Calculated properties

formula	space group	case	theory	V/N [Å3/atom]	lab value
Fe$_2$CaSi$_2$	No. 139	-1% [001] uniaxial strain	SOGGA11	16	-
In$_4$Au	No. 88	-	r2SCAN	25	-
Al$_2$MnV	No. 123	-	PBEsol	13	-
ordered ZrSe$_{0.5}$S$_{0.5}$	No. 40	-	GFN1-xTB (tight binding)	21	-
Al$_3$CuIr$_3$	No. 160	biaxial ε$_∥$ = -3.6%, (10$\bar{1}$0) plane	PBEsol	13	-
PtNi$_5$Fe$_4$	No. 38	-	EAM (force field)	11	-
Ti6ScInN2	P4/mmm	-	r2SCAN	15	-
Sr3PbSn2O9	P-3m1	-	PBEsol	14	-
ordered Sb$_3$Te$_{0.5}$Se$_{1.5}$	No. 6	biaxial ε$_∥$ = +2.4%, (100) plane	SOGGA	28	-
GaBAs$_2$	No. 39	-	rev-vdW-DF2	22	-
CClN	No. 107	pressurized to 1.5 GPa	rVV10	20	CClN (Pmmn) at ambient pressure: volume 21.63 Å³/atom (diffraction)
15R-SiC	R3m	-	PET-OMAD-S (machine-learned potential)	10	SiC (P3m1): volume 10.35 Å³/atom (diffraction)
SnNaCl$_3$	No. 6	-	r2SCAN	33	-
Ga7As6Sb	R3m	-	PBEsol	24	-
C$_{17}$H$_{10}$FN$_3$O$_2$	No. 2	pressurized to 3 GPa	r2SCAN+D3(BJ)	8	C17H10FN3O2 (P-1) at ambient pressure: volume 10.26 Å³/atom (293 K, diffraction)
ordered Hg$_{0.4}$Cd$_{0.6}$Se	No. 160	-	Stillinger-Weber (force field)	28	-
Ag9Cu	C2/m	-	EAM (force field)	17	-
PtFe	No. 51	-	HSE06	14	PtFe (P4/mmm): volume 13.70 Å³/atom (diffraction)
Y5LiIn4	P4/mmm	at 2 GPa	PBEsol	24	-
AlMn$_2$B$_2$ MAB phase	No. 65	biaxial ε$_∥$ = +1.2%, (100) plane	HSE06	9	unstrained AlMn2B2 (Cmmm): volume 9.35 Å³/atom (diffraction)
PdIrBa$_2$O$_6$	No. 225	-	vdW-DF	15	-
SbOBr$_3$	No. 12	-	r2SCAN+D3(BJ)	26	-
Nb2Mn3Au	P63/mmc	-	HSE06	14	-
Al$_4$Ru$_5$Nb	No. 123	pressurized to 3 GPa	MS-B86bl	14	-